formula	symmetry	case	theory	remark	result	measured
rhombohedral Fe2Co4GaSi	R-3m, rhombohedral	(01-18) slab	r2SCAN meta-GGA	-	workfunction 4.73 eV	-
orthorhombic ordered Hg0.25Zn0.75S	Pmn2_1, orthorhombic	-	r²SCANh	-	E_form -0.82 eV per atom	-
orthorhombic aluminium oxide hydroxide (AlO(OH))	Pmn2_1, orthorhombic	-	Boltzmann equation in r²SCAN	-	fractional contribution of intermode tunnelling to κph at T = 300 K from the phonon Boltzmann equation in r2SCAN 1.00 %; ratio of maximum to minimum directional lattice thermal conductivity at 300 K from the Boltzmann transport equation with the r2SCAN functional 1.78; lattice thermal conductivity along the least conductive direction at 300 K (BTE, r2SCAN) 22.58 W m⁻¹ K⁻¹; average relative linewidth ⟨Γ/ω⟩ at 300 K from the r2SCAN phonon Boltzmann equation 0.70 %; r2SCAN direction-averaged lattice thermal conductivity κL at 300 K 29.25 W m⁻¹ K⁻¹	thermal conductivity = 10.9 W/(m K) (polycrystal, 295 K, time-domain thermoreflectance)
hexagonal Sr3SbBO3	P6_3/mmc, hexagonal	-	G0W0 with spin-orbit coupling	-	computed band gap Eg 3.58 eV	-
trigonal ordered Ga0.5Al0.5N	P3m1, trigonal	bands: hse06, direction: fastest, kelvin: 300, field: 100, length: 50, height: 2.29	ensemble Monte Carlo (on r²SCAN's valleys corrected by HSE06, with an input set by hand)	with an input chosen by hand	maximum of the electron velocity–field curve 2.95 10⁷ cm/s; electric field to reach 90% of the maximum electron drift velocity 220 kV/cm; threshold field Eth for peak electron velocity 310 kV/cm; relative decrease in electron velocity between the peak-velocity field and twice that field 31 %; electron drift velocity under an applied field of 100 kV/cm 2.05 10⁷ cm/s; mean electron energy ⟨E⟩ (F = 100 kV/cm) 0.084 eV	-
Y2Nb2C3	C2/m	-	isotropic Eliashberg theory in r²SCAN	-	Tc (isotropic Migdal–Eliashberg) 0.4 K	-
triclinic Cu2ZnSiSe3S	P1, triclinic	-	r²SCAN+rVV10	-	total magnetic moment per atom 0.00 μB/atom	-
Ni3RhSi4	P21/m	(001) surface, no spin	r2SCAN meta-GGA	-	workfunction 4.53 eV	-
tetragonal AuInTe2	I-42m, tetragonal	-	r²SCAN, intrinsic part, bands filled at 300 K	-	collinear spin Hall conductivity from r2SCAN with spins parallel to the spin current 2 ħ/e S/cm; spin Hall conductivity (r2SCAN) -2 ħ/e S/cm	-
rhombohedral BaAg4Ge2	R-3m, rhombohedral	temperature: 300	PET-MAD, anharmonic (SCPH), static frequency at 300 K, on a structure that the potential relaxed and DFT didn't	-	static frequency of the lowest Γ-point optical phonon at 300 K from SCPH with a machine-learned potential 56 cm⁻¹	-
orthorhombic Na2AuBi	Cmcm, orthorhombic	-	HSE06 hybrid DFT	-	computed direct gap Eg^dir 0.67 eV	-
rhombohedral HgGe2Sb2	R-3m, rhombohedral	-	r²SCAN+rVV10, from the optical spectrum	-	ħω_p (Drude) 6.28 eV	-
tetragonal ordered Mg0.2Zn0.8S	I-4, tetragonal	-	HSE06 hybrid DFT	-	computed direct gap Eg^dir 3.59 eV	-
monoclinic Ge2SiSb3	C2/m, monoclinic	-	r²SCAN+D4	-	rigidity modulus 20 GPa; Young's modulus E 48 GPa	-
V2Si2O7	Fd-3m	-	r²SCAN+rVV10	-	cell volume per atom 8.6 A^3/atom	-
cubic Li4CrCl6F	F-43m, cubic	-	r²SCAN+U	-	maximum local magnetic moment 2.75 Bohr magnetons; μ0M 0.00 T; ferromagnetic stabilization energy relative to the lowest competing magnetic order -1 meV per magnetic atom	-
wolframite-type scandium orthotantalate	P2/c, monoclinic	-	DD-RSH-CAM with spin-orbit coupling	-	computed excess of the smallest direct bandgap over the fundamental bandgap at the DD-RSH-CAM level 0.00 eV	-
orthorhombic La4Pt3Te	Cmcm, orthorhombic	-	r²SCAN+rVV10	-	rigidity modulus 26 GPa; Young's modulus E 69 GPa	-
double perovskite Ba2ScNbO6	-	-	r2SCAN meta-GGA	-	E_form -3.43 eV per atom	-
orthorhombic Sc7Ru2Te2	Imm2, orthorhombic	-	Boltzmann equation in r²SCAN	-	fractional contribution of intermode tunnelling to κph at T = 300 K from the phonon Boltzmann equation in r2SCAN 9.10 %; average relative linewidth ⟨Γ/ω⟩ at 300 K from the r2SCAN phonon Boltzmann equation 2.07 %	-
TlSe-type TlInS2	I4/mcm	temperature: 300, grain: 20, mass of: In, mass: 300.0	Boltzmann equation in r²SCAN+rVV10, with In's mass set to 300	-	wave-like tunneling fraction of the lattice thermal conductivity at 300 K from the Boltzmann transport equation in r2SCAN with the mass of one element altered 13.37 %; four-phonon scattering fraction for heat-carrying modes at 300 K from the Boltzmann transport equation with r2SCAN and an altered atomic mass for one element 31.8 %; κ-weighted median phonon MFP at 300 K with mass substitution on one element (Boltzmann transport, r2SCAN meta-GGA) 4.0 nm; a-axis lattice thermal conductivity κ_lat at 300 K with mass substitution on one element (r2SCAN, phonon BTE) 0.42 W m⁻¹ K⁻¹; r2SCAN lattice thermal conductivity κ_lat in the b direction at 300 K from the Boltzmann transport equation with one element's mass altered 0.42 W m⁻¹ K⁻¹; κL along c at 300 K (r2SCAN BTE, mass of one atomic species changed) 1.57 W m⁻¹ K⁻¹	-
tetragonal Nb2Cu	P4/nmm, tetragonal	-	r2SCAN meta-GGA	-	mass density 8.59 g/cm³; energy relative to competing phases 58 meV/atom; crystal binding energy relative to isolated atoms 5.52 eV per atom; density of states at the Fermi energy 0.70 per eV per atom	-
orthorhombic Sc3GaS	Pnma, orthorhombic	(110) slab	r2SCAN meta-GGA	-	workfunction 3.21 eV	-
Pt5B2	C2/m	-	r2SCAN meta-GGA	-	mass density 17.98 g/cm³; energy relative to competing phases 151 meV/atom; crystal binding energy relative to isolated atoms 5.91 eV per atom; density of states at the Fermi energy 0.33 per eV per atom	-
monoclinic Gd2W4O15	P2_1/c, monoclinic	-	r²SCAN+U	the magnetic order is undecided	total magnetic moment per atom 0.00 μB/atom	-
monoclinic Bi2Cu(SeO3)4	P2_1/c, monoclinic	(101) slab	r2SCAN meta-GGA	-	surface energy 0.40 J m⁻²	-
orthorhombic La3Cu2Sn2	Immm, orthorhombic	-	r²SCAN+rVV10	-	mass density 6.82 g/cm³; energy relative to competing phases 61 meV/atom; crystal binding energy relative to isolated atoms 4.59 eV per atom; density of states at the Fermi energy 0.56 per eV per atom	-
tetragonal Zr3MnOs2	P4/mmm, tetragonal	-	Meep, on r²SCAN	-	image contrast of the mask's dense lines 91.4 %; mask ΔBF between two pitches 9.4 nm	-
orthorhombic barium metaniobate (BaNb2O6)	Pbam, orthorhombic	-	HSE06 hybrid DFT	without LO-TO splitting	top zone-centre optical mode 860 cm⁻¹	-
TiTaMo	I4mm	-	r²SCAN+rVV10	-	mass density 10.85 g/cm³; energy relative to competing phases 69 meV/atom; crystal binding energy relative to isolated atoms 6.48 eV per atom; density of states at the Fermi energy 1.35 per eV per atom	-
NiV2O6	P-1	-	r²SCAN+U	-	cell volume per atom 10.9 A^3/atom	volume = 10.88 Å³/atom (diffraction)
tetragonal Na2MgSnTe4	I-42m, tetragonal	-	r²SCAN+rVV10	-	E_form -0.76 eV per atom	-